C3H9Li2NO7S (P-1): theory against experiment

### Volume
| source | value | notes |
|---|---|---|
| r²SCAN+rVV10 | 8.68 Å³/atom | calculated |
| expt. | 9.17 Å³/atom | 296 K, diffraction |